Task: estimate the r2SCAN meta-GGA result for TaV2MoO6 (R3) (remark: doubtful).
Answer: calculated energy band gap 0.0 eV

Q: What does PBE+D3(BJ) give for MoVS3Se (P3m1) (-0.75% uniaxial strain along [1-100])?
A: The DOS near EF (about ±0.2 eV) is 0.239 states/eV per atom, the degree of spin polarisation around EF is -27.60 %, the largest single-site spin moment (m_max) is 0.718 μ_B, the strain energy per atom is 0.617 meV/atom and the uniaxial tensile stress (negative in compression) is -1.361 GPa.

Task: estimate the DFT (PBEsol) result for MoCr3O8 (P2/m) (uniaxial [001] strain of -2.4%, laterally clamped).
Answer: DOS near EF (about ±0.4 eV) 0.354 states/eV per atom, degree of spin polarisation around EF 52.19 %, largest single-site spin moment (m_max) 2.280 μ_B, strain energy per atom 6.236 meV/atom and uniaxial tensile stress (negative in compression) -7.881 GPa

Task: estimate the PBE+D4 result for Ga2AsSb (P-4m2).
Answer: volume 26 Å³/atom

Q: What does PET-OMAD-S (machine-learned potential) give for HfZr2TiN4 (Imma) (Imma order with 62% unlike pairs)?
A: The volume is 11 Å³/atom.

Task: estimate the MACE-MPA-0 (machine-learned potential) result for Ag3Zn3Ga2 (P-6m2).
Answer: bulk modulus B 68 GPa

Task: estimate the DFT (PBEsol) result for AgV2Sb3 (P-4m2).
Answer: net magnetic moment μ 0.3 Bohr magnetons per atom

Q: What does MACE-MPA-0 (machine-learned potential) give for SnSiO4 (P21)?
A: The Voigt–Reuss–Hill shear modulus is 29.37 GPa, the Hill-averaged Young's modulus is 67.23 GPa, the Poisson's ratio (Voigt–Reuss–Hill average) is 0.144, the longitudinal acoustic velocity (polycrystalline average) is 4.365 km/s, the polycrystalline transverse sound velocity is 2.814 km/s and the Debye temperature ΘD from the average sound velocity is 367.1 K.

Q: What does DFT-LDA give for CdBe5Se6 (P3m1)?
A: The hole effective mass (harmonic mean over directions) is 0.508 m_e.

Task: estimate the DFT (PBE) result for AuCu5I6 (P3m1).
Answer: me* 0.18 m_e

Task: estimate the DFT (PBEsol) result for CsSnF3 (Pm-3m).
Answer: Poisson's ratio (Voigt–Reuss–Hill average) 0.332, longitudinal acoustic velocity (polycrystalline average) 3.791 km/s, polycrystalline transverse sound velocity 1.901 km/s and Debye temperature ΘD from the average sound velocity 230.2 K

Q: What does DFT (PBEsol) give for D022 NbAl3 (I4/mmm) (+2.25% biaxial strain in the (001) plane)?
A: The DOS near EF (about ±0.2 eV) is 0.140 states/eV per atom, the strain energy per atom is 15.62 meV/atom and the average in-plane normal stress (+ tensile, − compressive) is 6.860 GPa.

Task: estimate the DFT (PBE) result for Tl2CdGeTe4 (I-42m) (-2% uniaxial strain along [001]).
Answer: strain energy per atom 1.802 meV/atom and uniaxial tensile stress (negative in compression) -0.846 GPa

Task: estimate the AM05 result for RuCo (P2/m).
Answer: DOS near EF (about ±0.2 eV) 1.399 states/eV per atom, degree of spin polarisation around EF -1.43 % and largest single-site spin moment (m_max) 0.385 μ_B

Experimentally, Sn (β-Sn, I41/amd) has a highest zone-centre phonon of 132.5 cm⁻¹ (Γ5 mode, neutron scattering).
Task: estimate the r2SCAN meta-GGA result for hexagonal diamond Sn (P63/mmc) (remark: without LO-TO splitting).
Answer: highest-frequency Γ mode without LO–TO splitting 194 1/cm

Q: What does r2SCAN meta-GGA give for Nb4AsP3 (Pmm2) (-2% biaxial strain in the (001) plane)?
A: The volume is 16 Å³/atom.

Experiment gives HgSe (F-43m) a volume of 28.15 Å³/atom (diffraction).
Task: estimate the DFT-LDA result for zinc-blende mercury selenide (F-43m).
Answer: volume 28 Å³/atom

Q: What does GFN1-xTB (tight binding) give for WMoS3Se (Cm) (-3% biaxial strain in the (100) plane, other dimensions held) (remark: doubtful)?
A: The me* is 0.71 m_e.

Task: estimate the DFT (PBE) result for a free-standing 2D crystal of GeSb2S4 (remark: doubtful).
Answer: ionisation energy 5.0 eV

Task: estimate the DFT (PBE) result for MoVC (P3m1) (in the TaVC lattice).
Answer: DOS near EF (about ±0.2 eV) 0.548 states/eV per atom, Fermi-surface average of vF 4.132 10⁵ m/s, ħω_p (directional average) 4.702 eV, bare in-plane plasma frequency ωp,ab 4.508 eV, intraband plasma frequency ωp (E ∥ c) 5.069 eV and directionally averaged resistivity–mean free path product 10.21 10⁻¹⁶ Ω m²

Task: estimate the DFT (PBEsol) result for Sn2GeSi7 (Imm2).
Answer: wavenumber of the lowest-lying optical phonon at the Brillouin zone centre (negative if imaginary) 53.56 1/cm

Task: estimate the DFT (PBEsol) result for SrBaRhO4 (I4mm) ((001)-plane biaxial strain: +1.2%).
Answer: strain energy per atom 3.563 meV/atom and average in-plane normal stress (+ tensile, − compressive) 3.252 GPa

Q: What does SevenNet-l3i5+D3(BJ) (machine-learned potential) give for lanthanum yttrium oxide (LaYO3) (P3m1) ((10-10)-plane biaxial strain: -1.5%)?
A: The strain energy per atom is 1.538 meV/atom and the average in-plane normal stress (+ tensile, − compressive) is -1.143 GPa.

Q: What does DFT (PBE) give for Lu2Ge2O5 (P-3m1) (remark: doubtful)?
A: The hole effective mass (harmonic mean over directions) is 1.699 m_e.

Q: What does MS2 give for MgCdZn2O4 (Amm2) ((001)-plane biaxial strain: +2.4%)?
A: The calculated smallest direct gap is 0.776 eV.

In the lab, Si0.5Ge0.5 (diamond-type random alloy, Fd-3m) shows a highest zone-centre phonon of 490 cm⁻¹ (film, 300 K, Raman scattering).
Q: What does MACE-MPA-0 (machine-learned potential) give for SiGe (Pm) (-1% uniaxial strain along [001]) (remark: without LO-TO splitting)?
A: The highest-frequency Γ mode without LO–TO splitting is 407 1/cm.

Q: What does DFT (PBEsol) give for rutile tantalum dioxide (remark: doubtful: it includes the strain energy of another functional's geometry)?
A: The formation energy is -2.6 eV per atom.

Q: What does PET-OMat-S (machine-learned potential) give for HfZrN2 (P4/mmm)?
A: The elastic stiffness constant C44 is 102.0 GPa, the Poisson's ratio (Voigt–Reuss–Hill average) is 0.274, the longitudinal acoustic velocity (polycrystalline average) is 6.374 km/s, the polycrystalline transverse sound velocity is 3.559 km/s and the Debye temperature ΘD from the average sound velocity is 516.8 K.

Experiment gives TiYO3 (phase not stated) a saturation moment per atom of 0.168 μB (4.2 K, b and c are easy axes, magnetization).
Task: estimate the AM05 result for TiYO3 (P3m1).
Answer: net magnetic moment μ 0.2 Bohr magnetons per atom

Task: estimate the r2SCAN+D3(BJ) result for InGaBi2 (R3m) (in the InGaSb2 lattice).
Answer: DOS near EF (about ±0.2 eV) 0.073 states/eV per atom

Q: What does DFT (PBEsol) give for HfNbTi2Si4 (Pmmm)?
A: The volume is 15 Å³/atom.

As measured, LaZn5 (P6/mmm) has a formation enthalpy of -188 kJ/mol, or -0.325 eV per atom (give or take 0.039, at 298 K, by solution calorimetry in tin).
Task: estimate the DFT-LDA result for LaZn5 (P6/mmm) (remark: doubtful: it includes the strain energy of another functional's geometry).
Answer: formation energy -0.3 eV per atom